Calculated properties

At the PBE level, LaCO (space group C2/m) (compare: mixture) shows a V_atom (PBE) of 17.46 Å³/atom and a PBE formation energy of -1.899 eV per atom. Experiment gives it a formation enthalpy of -1339 kJ/mol for La2O2C2 (CO equilibrium pressure over La2O3 + C).
According to PBE, ZrFeAs (space group P-62m) (compare: mixture) has a V_atom (PBE) of 15.73 Å³/atom, a PBE formation energy of -0.757 eV per atom and a PBE maximum on-site magnetic moment of 1.80 Bohr magnetons.
At the PBE level, BaScCu8 (space group R3m) (compare: mixture) shows a V_atom (PBE) of 18.23 Å³/atom and a PBE formation energy of -0.038 eV per atom.
According to PBE, BaPaRhIr (space group Pmmn) (compare: elements) has a V_atom (PBE) of 26.92 Å³/atom and a PBE formation energy of -0.617 eV per atom.
According to PBE, Y8N7 (space group Fm-3m) (compare: mixture) has a V_atom (PBE) of 15.85 Å³/atom and a PBE formation energy of -1.578 eV per atom.